Calculated properties

When Ba$_6$SbP$_5$ in P31m is calculated with BLYP, the E$_{form}$ is -1.21 eV/atom.

When AuScBrI$_3$ in P1 is calculated with optB88-vdW (remark: doubtful: it includes the strain energy of another functional's geometry), the E$_{form}$ is -1.29 eV/atom.

We ran r²SCAN on Sr$_3$Mg$_3$In$_2$Ga in P$\bar{6}$2m and found that its E$_{form}$ is -0.38 eV/atom.

When FeIn3 in P42/mnm is calculated with HSE (remark: doubtful: a missing or small moment may come from starting with too little spin, or none), the E$_{form}$ is 0.37 eV/atom.

When LaCuP in P6$_3$/mmc is calculated with HSE (remark: doubtful: it includes the strain energy of another functional's geometry), the E$_{form}$ is -1.13 eV/atom.

We ran GGA-PBEsol on Ca$_3$PdGa$_3$Ge$_2$ in P$\bar{6}$2m and found that its E$_{form}$ is -0.67 eV/atom.

When Eu$_3$MgPt$_4$ in P4/mmm is calculated with PET-OMat-S (machine-learned potential), the E$_{form}$ is -0.85 eV/atom.

We ran LDA on C$_{10}$H$_{10}$F$_6$ClN$_2$P in C2/m (remark: doubtful: it includes the strain energy of another functional's geometry) and found that its E$_{form}$ is -0.77 eV/atom.

When Hf$_2$FeCo in P4/mmm is calculated with LDA (remark: doubtful: it includes the strain energy of another functional's geometry), the E$_{form}$ is -0.41 eV/atom.

We ran PET-OMat-S (machine-learned potential) on Ge$_2$Bi$_2$Te$_5$ in P1 (P1 atomic arrangement with 61% mixed pairs) and found that its E$_{form}$ is -0.12 eV/atom. Experiment gives Ge2Bi2Te5 (P-3m1) a formation enthalpy of -210 kJ/mol (powder, 298 K, EMF of concentration cells).

We ran GGA-PBEsol on MnFe$_2$PtCo$_2$ in P4mm (remark: doubtful) and found that its E$_{form}$ is -0.05 eV/atom.

When Zn$_2$Cd$_3$Hg$_3$Se$_2$Te$_6$ in P1 is calculated with r²SCAN, the E$_{form}$ is -0.44 eV/atom.

We ran rev-vdW-DF2 on AlGa3TeSeS2 in P1 (P1 order with 50% unlike pairs) (remark: doubtful: it relaxed to a cell whose proportions differ from the given one's by over 8%) and found that its E$_{form}$ is -0.61 eV/atom.

When HfSn3SSe7 in P3m1 is calculated with LDA, the E$_{form}$ is -0.61 eV/atom.

We ran GGA-PBEsol on HfPdAu$_6$ in C2/m (C2/m atomic arrangement with 83% mixed pairs) and found that its E$_{form}$ is -0.27 eV/atom.

We ran BLYP on NiAgPd$_2$In$_2$ in P3m1 and found that its E$_{form}$ is -0.21 eV/atom.

When GaB$_4$P$_5$ in R3m is calculated with r²SCAN, the E$_{form}$ is -0.32 eV/atom.

We ran MS-PBEl on Li$_2$GeS$_3$ in Imm2 and found that its E$_{form}$ is -0.92 eV/atom.

When BaPbTeO$_6$ in P312 is calculated with r²SCAN, the E$_{form}$ is -1.71 eV/atom.

When ZrNbNi$_{12}$Sb$_2$ in I4/mmm is calculated with r²SCAN, the E$_{form}$ is -0.20 eV/atom.

When TiW$_2$Ge$_2$ in P4/mbm is calculated with PET-MAD-S 1.6 (machine-learned potential), the E$_{form}$ is 0.07 eV/atom.

When Ge2Ga2Se5 in P-3m1 is calculated with HSE (remark: doubtful: it includes the strain energy of another functional's geometry), the E$_{form}$ is -0.34 eV/atom.

We ran LDA on GaAlSb$_2$ in Cm (remark: doubtful: it includes the strain energy of another functional's geometry) and found that its E$_{form}$ is 0.02 eV/atom.

We ran GGA-PBEsol on cubic perovskite BaSiO$_3$ (remark: doubtful: two programs disagree under PBEsol) and found that its E$_{form}$ is -2.71 eV/atom. Experimentally, BaSiO3 (P212121) has a formation enthalpy of -388.7 kcal/mol (298 K).